Computed values

Formula	Space group	Theory	Bulk modulus [GPa]	experiment
Ba2Cd2(PO4)2(SeO3)	P2_1/c, #14	DFT-r2SCAN	45	-
Mn5Fe2	C2/c, #15	DFT-r2SCAN	92	-
TaW7	Im-3m, #229	DFT-r2SCAN	308	-
Al4SiC4	P63cm	DFT-r2SCAN	181	Al4SiC4 (P63mc): bulk modulus = 182 GPa (powder, 295 K, energy-dispersive synchrotron X-ray diffraction to 6 GPa)
Mg2Mn2Nb2O9	P-3c1, #165	DFT-r2SCAN	159	-
Sr2RhO4 (distrontium rhodate)	I4/mmm, #139	DFT-r2SCAN	141	-
ThTiGe3	P6_3/mmc, #194	DFT-r2SCAN	114	-
Ag8In7HfTe8Se8	C2, #5	r2SCAN+rVV10	45	-
Hf2AlSi2	Immm, #71	DFT-r2SCAN	148	-
Fe7Ti5O18	P1	r2SCAN+U	189	-
Hg1212 (Hg1212)	-	DFT-r2SCAN	88	Ba2CaCu2HgO6 (Hg-1212, P4/mmm): bulk modulus = 84 GPa (optimally doped)
CoIr2Te6	C2/m, #12	DFT-r2SCAN	81	-
SrBiVO5	P-1, #2	r2SCAN+rVV10	43	-
KSnAs	P63mc	r2SCAN+rVV10	31	-
MoZn	Fd-3m	DFT-r2SCAN	152	-
Pt3Te2	P-3m1, #164	DFT-r2SCAN	33	-
Hg8Cd3RhTe8S4	Cm	r2SCAN+rVV10	34	-
La3Pd4Si4	Immm, #71	DFT-r2SCAN	109	-
MnHfBr6	P-31c, #163	r2SCAN+rVV10	16	-
CdZn2S3	Cmc2_1, #36	r2SCAN+rVV10	75	-
Sc3Cu4Si4	Immm, #71	r2SCAN+rVV10	131	-
Cd5TeSe4	I-4m2	DFT-r2SCAN	49	-
NbPd6Ag	Cmmm, #65	DFT-r2SCAN	185	-
K24Ag7RhF48	P-1, #2	DFT-r2SCAN	35	-